With the study of adsorption in HSE06 (starting from r2SCAN's structures), we obtain for a (001)-oriented surface of SmNbSi [#129] (slab: large) an adsorption energy of O by HSE06 of -1.434 eV.
With GGA-PBEsol, we obtain for a (101)-oriented surface of BeGa$_2$S$_4$ [#82] (remark: may be polar) a surface energy of 0.6 J/m2.
With r²SCAN, we obtain for a neutral S vacancy in TlCu2TaS4 [Ama2] (S-rich) a formation energy of 3.4 eV.
Calculations on Sr$_5$Mo$_2$N$_7$ [#2] with a fit to the RPA's screening (on r2SCAN's bands) yield an inverse range of the screening of 1.33 Å⁻¹.
With HSEsol, we obtain for Sr$_2$HfS$_4$ [#55] a formation energy of -2.1 eV/atom.
With HSE, we obtain for Mo$_3$ReSb$_4$O$_4$F$_{36}$ [#1] a calculated least direct gap of 2.56 eV.
With HSE, we obtain for C$_{12}$N$_2$F$_{10}$ [#15] a calculated band gap of 2.8 eV.
Calculations on a (011)-oriented surface of Au$_4$Tl$_3$Sn$_4$ [#71] with r²SCAN yield an adsorption energy of whole NH3 in r2SCAN of -0.39 eV.
Calculations on Cu$_3$BSe$_4$ [#121] with r2SCAN+rVV10 yield a shear modulus of 28 GPa and a Young's modulus of 77 GPa.
Calculations on FeTa$_2$O$_6$ [#136] with r²SCAN yield a net magnetic moment of 0.0 μB/atom.
With r²SCAN, we obtain for KRh$_2$As$_2$ [#139] a volume of 21 Å³/atom.
Calculations on HfSe$_3$ [#11] with r2SCAN+D4 yield a bulk modulus of 35 GPa.
Calculations on V$_5$Si$_4$ [#92] with r²SCAN yield a bulk modulus of 172 GPa.
Calculations on a (001)-oriented surface of Ta$_5$Ge$_3$ [#140] with r²SCAN yield a surface energy of 2.0 J/m2.
With r²SCAN, we obtain for the (100) surface of Ni2InO4 [Fd-3m] a surface energy of 1.3 J/m2.
Calculations on ScTiN$_2$ [#12] (non-spin-polarized) with r²SCAN yield a volume of 10 Å³/atom.
With r²SCAN, we obtain for a (0001)-oriented surface of NaPt$_3$B [#191] a surface energy of 1.4 J/m2.
With r2SCAN+U+rVV10, we obtain for orthorhombic CuGeO3 [Pmma] a bulk modulus of 66 GPa. In the lab, it shows a bulk modulus of 40 GPa (energy-dispersive synchrotron X-ray diffraction).
Calculations on Cu$_2$HgSiSe$_3$S [#8] with HSE yield a calculated band gap of 1.1 eV.
Calculations on ScMoO$_3$ [#148] with r2SCAN+U yield a volume of 12 Å³/atom.
Calculations on C$_6$H$_4$N$_2$S$_4$ [#14] with HSE yield a calculated least direct gap of 2.87 eV.
With r2SCAN+U, we obtain for CeMn2Ge4O12 [P4/nbm] a bulk modulus of 126 GPa.
With r²SCAN, we obtain for NaNi$_3$O$_6$ [#12] a density of 4.27 g/cm³, an energy above competing phases of -11 meV/atom and a cohesive energy of 4.39 eV/atom.
Calculations on In3PTe3 [Pmn21] with r2SCAN+rVV10 yield a formation energy of -0.4 eV/atom.